Computed values

CuAu3 (Pm-3m) was studied in PET-OMat-S (machine-learned potential) (remark: without LO-TO splitting), where its maximum zone-center phonon frequency (no LO-TO splitting) equals 152 cm^-1.
Within PET-OMat-S (machine-learned potential), dhcp Pd (P63/mmc) (remark: without LO-TO splitting) is found to have a maximum zone-center phonon frequency (no LO-TO splitting) of 209 cm^-1.
Within MEAM (force field), Fe3Mn (Pm-3m) (+1.5% biaxial strain in the (001) plane) (remark: without LO-TO splitting) is found to have a maximum zone-center phonon frequency (no LO-TO splitting) of 218 cm^-1.
Within GFN1-xTB (tight binding), InGa2As3 (P3m1) (+1.6% biaxial strain in the (10-10) plane, other dimensions held) (remark: without LO-TO splitting) is found to have a maximum zone-center phonon frequency (no LO-TO splitting) of 231 cm^-1.
Zn4SSe2Te (Pmm2) was studied in MACE-MPA-0 (machine-learned potential) (remark: without LO-TO splitting), where its maximum zone-center phonon frequency (no LO-TO splitting) equals 272 cm^-1.
CuAu-ordered copper indium diselenide was studied in DFT (PBEsol) (remark: without LO-TO splitting), where its maximum zone-center phonon frequency (no LO-TO splitting) equals 207 cm^-1. Measurements on CuInSe2 (I-42d) find a highest zone-centre phonon of 212 cm⁻¹ (unpolarised far-infrared reflectivity).
hcp magnesium (+3% biaxial strain in the (10-10) plane, other dimensions held) was studied in DFT (r2SCAN) (remark: without LO-TO splitting), where its maximum zone-center phonon frequency (no LO-TO splitting) equals 239 cm^-1. In the lab, unstrained Mg (hcp, P63/mmc) shows a highest zone-centre phonon of 7.23 THz, or 241 cm⁻¹ (290 K, Γ3+ mode, from force-constant fit to measured phonon data).
Within PET-OMat-S (machine-learned potential), MoPdGe2 (P21) (remark: without LO-TO splitting) is found to have a maximum zone-center phonon frequency (no LO-TO splitting) of 268 cm^-1.
Within MACE-MPA-0 (machine-learned potential), Al2CuB6 (C2/m) (remark: without LO-TO splitting) is found to have a maximum zone-center phonon frequency (no LO-TO splitting) of 622 cm^-1.
HfO2 (hafnia) (P42/nmc) was studied in DFT (r2SCAN) (remark: without LO-TO splitting), where its maximum zone-center phonon frequency (no LO-TO splitting) equals 688 cm^-1. As measured, HfO2 (P21/c) has a highest zone-centre phonon of 773 cm⁻¹ (Raman scattering).
Within DFT (PBEsol), ZrSnBa2O6 (P4/mmm) (remark: without LO-TO splitting) is found to have a maximum zone-center phonon frequency (no LO-TO splitting) of 705 cm^-1.
Mg4CdS3Se2 (R3m) was studied in PET-MAD-S 1.6 (machine-learned potential) (remark: without LO-TO splitting), where its maximum zone-center phonon frequency (no LO-TO splitting) equals 388 cm^-1.